ScSnBr5 [Immm, No. 71] by sX-LDA -> computed electronic band gap 2.33 eV
WCo2Zn [P4/mmm, No. 123] by hybrid DFT (HSE06) -> computed electronic band gap 0.00 eV
YCo [P63/mmc, No. 194], keeping the YRu lattice by hybrid DFT (HSE06) -> computed electronic band gap 0.00 eV
LuBiO3 [R3c] by hybrid DFT (HSE06) -> computed electronic band gap 4.42 eV
In7GaP2As6 [Pmm2], +1% biaxial strain in the (001) plane by B3LYP -> computed electronic band gap 0.71 eV
AlPd6Te [P4/mmm, No. 123] by hybrid DFT (HSE06) -> computed electronic band gap 0.00 eV
Cs2Cu2Cd2Se3S [Cm, No. 8], ε_[100] = +2.25%, uniaxial by M06-SX -> computed electronic band gap 3.07 eV
Mg3IrO6 [R-3, No. 148] by OFR2 -> computed electronic band gap 0.00 eV
Bi2TaPO8 [P2/c, No. 13] by LC-ωPBE -> computed electronic band gap 10.29 eV
CsRbH2 [P4/mmm, No. 123], under biaxial strain of +2.4% in the (110) plane by DFT (r2SCAN) -> computed electronic band gap 3.02 eV
hafnium disulfide (HfS2) [P42/nmc, No. 137] by DFT (r2SCAN) -> computed electronic band gap 1.05 eV [measured: HfS2 (1T layered, P-3m1): band gap 2.0 eV]
C5H4O3 [P21/c, No. 14] by r²SCAN+D4 -> computed electronic band gap 3.78 eV
UNi5 [F-43m], +1.5% biaxial strain in the (111) plane by LDA+SOC -> computed electronic band gap 0.00 eV
Ca3Fe2O4Cl2 [I4/mmm], on the lattice of Sr3Fe2O4Cl2 by hybrid DFT (HSE06) -> computed electronic band gap 0.00 eV
ScInGaAlO6 [R3] by hybrid DFT (HSE06) (remark: doubtful: the cell isn't fully relaxed) -> computed electronic band gap 4.49 eV
BaAg2SiS3Se [Cmm2, No. 35] by HISS -> computed electronic band gap 2.31 eV
HfMnAg [I4mm, No. 107] by hybrid DFT (HSE06) -> computed electronic band gap 0.00 eV
Ni2Pd2Au3In2 [P1, No. 1], Cm configuration by r²SCAN+rVV10 -> computed electronic band gap 0.00 eV
In6P3AsSb2 [P3m1, No. 156], under uniaxial strain of +2% in the [0001] direction, other dimensions fixed by BLYP -> computed electronic band gap 0.00 eV
C6H6N2O2Te [P-1, No. 2] by r²SCAN+D4+SOC -> computed electronic band gap 2.36 eV
LiBaCoH6 [F-43m, No. 216] by r²SCAN-L -> computed electronic band gap 2.19 eV
Bi2Si2O7 [C2/m], +1% biaxial strain in the (001) plane, other dimensions held by DD-r²SCANH -> computed electronic band gap 4.26 eV
CuCd2GaS4 [I-42m, No. 121], ε_[001] = -0.5%, uniaxial by DFT (r2SCAN) -> computed electronic band gap 0.99 eV
Co3Pt2Ni [P3m1], on the lattice of Ru3Pt2Ni by DFT-LDA -> computed electronic band gap 0.00 eV